Computed values

PbBrI (R-3m, rhombohedral), neutral Cu in an interstitial position (Cu<sub>i</sub>), supercell size: 24 atoms / HSE06+D3(BJ) / calculated largest energy gap near the Fermi level: 2.870 eV / calculated highest occupied to lowest unoccupied eigenvalue gap: 0.000 eV
MnBi2Se4 (I41/amd) / DFT-HSE06 / calculated largest energy gap near the Fermi level: 1.739 eV / calculated highest occupied to lowest unoccupied eigenvalue gap: 1.739 eV / highest spin moment of any atom: 4.417 Bohr magnetons; vs measured: MnBi2Se4 (C2/m): ordered moment 3.45 μB (single crystal, for Mn, 4.2 K, single-crystal neutron diffraction)
BaSr2MgSi2O8 (P-3m1) / RS-DDH / calculated largest energy gap near the Fermi level: 7.975 eV / calculated highest occupied to lowest unoccupied eigenvalue gap: 7.975 eV
SrSnO<sub>3</sub> (R-3c, rhombohedral) / GW (G0W0 from r2SCAN) / calculated largest energy gap near the Fermi level: 3.845 eV / calculated highest occupied to lowest unoccupied eigenvalue gap: 3.845 eV; vs measured: SrSnO3 (Pnma): band gap 4.0 eV (approximate value)
Bi<sub>4</sub>Si<sub>3</sub>O<sub>12</sub> (I-43d, cubic) / DFT-HSE06 / calculated largest energy gap near the Fermi level: 5.374 eV / calculated highest occupied to lowest unoccupied eigenvalue gap: 5.374 eV; vs measured: optical gap 4.35 eV (single crystal, transmission cut-off wavelength)
Ag<sub>2</sub>HgSe<sub>2</sub> (C2/m, monoclinic), neutral F in an interstitial position (F<sub>i</sub>), supercell size: 35 atoms / DFT-HSE06 / calculated largest energy gap near the Fermi level: 1.435 eV / calculated highest occupied to lowest unoccupied eigenvalue gap: 0.000 eV
ordered ZnSe<sub>0.75</sub>Te<sub>0.25</sub> (Pmm2, orthorhombic), substitutional Cl on the Te site (ClTe), 1 out of 4 / r2SCAN+D4 / calculated largest energy gap near the Fermi level: 1.498 eV / calculated highest occupied to lowest unoccupied eigenvalue gap: 0.000 eV
CuBC<sub>4</sub>N<sub>4</sub> (P-43m, cubic), substitutional Br on the N site (BrN), 1 out of 16 / DFT-HSE06 / calculated largest energy gap near the Fermi level: 2.330 eV / calculated highest occupied to lowest unoccupied eigenvalue gap: 2.330 eV
CrOF<sub>3</sub> (P4<sub>1</sub>, tetragonal) / DFT (LDA) (remark: doubtful) / calculated largest energy gap near the Fermi level: 1.903 eV
InB<sub>5</sub>N<sub>4</sub>As<sub>2</sub> (Cm, monoclinic) / DFT-HSE06 / calculated largest energy gap near the Fermi level: 0.744 eV / calculated highest occupied to lowest unoccupied eigenvalue gap: 0.744 eV
Cu<sub>4</sub>Ga<sub>3</sub>AlSe<sub>8</sub> (P1, triclinic), neutral vacancy on the Se sublattice (VSe) (site 4 of 8), supercell size: 32 atoms / DFT-HSE06 / calculated largest energy gap near the Fermi level: 1.740 eV / calculated highest occupied to lowest unoccupied eigenvalue gap: 1.740 eV
YScInN3 (P2/m) / DFT-HSE06 / calculated largest energy gap near the Fermi level: 2.136 eV / calculated highest occupied to lowest unoccupied eigenvalue gap: 2.136 eV